Computed values

Formula	Symmetry	Theory	Volume [Å³ per atom]	experiment
copper disulphide (CuS2)	Pa-3	r²SCAN	16.1	volume = 16.17 Å³/atom (diffraction)
Cd5Cu4Hg2S9	C2	r²SCAN	22.2	-
BCs3N2	I4/mmm	r2SCAN+rVV10	25.5	-
half-Heusler titanium cobalt antimonide	F-43m	r2SCAN+rVV10	16.6	-
Ni3Sn-type Pt3U	-	r²SCAN	17.8	volume = 17.62 Å³/atom (diffraction)
Pd7SSn	Amm2	GGA-PBEsol	15.2	-
D022 MoNi3	I4/mmm	r²SCAN	11.6	MoNi3 (Pmmn): volume = 11.90 Å³/atom (diffraction)
Br6Cd2Pb	R-3m	r2SCAN+rVV10	30.6	-
CuZn4	P3m1	r²SCAN	13.4	-
Cs2Te	Pnma	r2SCAN+rVV10	48.5	-
yttrium oxyselenide (Y2O2Se)	P-3m1	HSE	17.2	-
NdRh2Sb2	P4/nmm	r²SCAN	21.4	-
TaIrGe	F-43m	r2SCAN+rVV10	17.7	-
Mg3Ni3Tb2	Cmmm	GGA-PBEsol	19.3	-
Li2O2Pd	Immm	r²SCAN	10.3	volume = 10.41 Å³/atom (diffraction)
CsRhPtPb2	I-4m2	GGA-PBE	30.7	-